Simulation summary

Compound  Functional  Volume per atom [Å³/atom]  observed
cubic scandium nitride  LDA  10.9  volume 11.39 Å³/atom (diffraction)